First-principles data

PBE predicts that In2CS in R3m, #160 has a volume of 21.4 Å³ per atom.
vdW-DF-cx predicts that CdZnS2 in Cm, #8 has a volume of 22.4 Å³ per atom.
PET-OMat-S+D3(BJ) (machine-learned potential) predicts that AlIn3NSb3 in R3m, #160 has a formation energy of 0.04 eV per atom.
In the lab, Ru (hexagonal, P63/mmc) shows a band gap of 0 eV (a metal, no gap). PBE+SOC predicts that fcc ruthenium metal has a calculated band gap of 0.00 eV.
r²SCAN predicts that a two-dimensional crystal of GeSSe (fixed SnSSe cell) (remark: doubtful) has an ionization potential of 6.98 eV.
PBEsol gives RbLaAsCl in R3m, #160 (+1% biaxial strain parallel to (0001)) an energy relative to the unstrained cell of 1.148 meV/atom and a mean in-plane stress, positive in tension of 0.597 GPa.
Experimentally, unstrained LiH (Fm-3m) has a density of 0.769 g/cm³ (298 K). PBEsol gives NaCl-type lithium hydride (-2% biaxial strain parallel to (001)) a density of 0.868 g/cm³, a mean distance to the nearest neighbour of 1.950 Å, a shortest distance from Li to its first shell of neighbours of 1.950 Å, a longest distance from Li to its first shell of neighbours of 1.999 Å and a strain normal to the (001) plane of 0.450 %.
Experimentally, H2CdO2 (P-3m1) has a band gap of 4.45 eV (nanostructure, 40 nm, optical absorption). LDA predicts that brucite-type H2CdO2 (+0.5% biaxial strain parallel to (0001)) has a calculated band gap of 1.45 eV.
WC gives Cd7SeSTe5 in Cm, #8 a volume of 31.4 Å³ per atom.
In experiments on InSb (ZnS type, F-43m), the band gap is 0.17 eV (298 K). PBE+D3 predicts that wurtzite indium(III) antimonide has a calculated band gap of 0.00 eV.
r²SCAN predicts that Hf3ZrN4 in Pm-3m, #221 has a density of states within about 0.2 eV of the Fermi level of 0.306 states/eV per atom.
PBE predicts that ZrCr3N4 in Cmmm (remark: not the ground state) has a net magnetic moment of 1.02 μB per atom.
CHGNet 0.3.0 (machine-learned potential) predicts that LaNd3Zr4O14 in R-3m, #166 (-3% biaxial strain parallel to (11-20)) has an energy relative to the unstrained cell of 22.23 meV/atom and a mean in-plane stress, positive in tension of -8.363 GPa.
LDA gives a sheet of ZnBiSbTe4 an electron affinity of 4.64 eV.
PBE+D3(BJ) predicts that Hf3Zr2S10 in C2/m, #12 (uniaxially strained by +1% along [010]) has a hole mass (harmonic mean over directions) of 0.647 m_e, an energy relative to the unstrained cell of 0.846 meV/atom and a uniaxial stress, positive in tension of 1.325 GPa.
PBE gives ScAl5N6 in R32 a static dielectric constant of 39.5.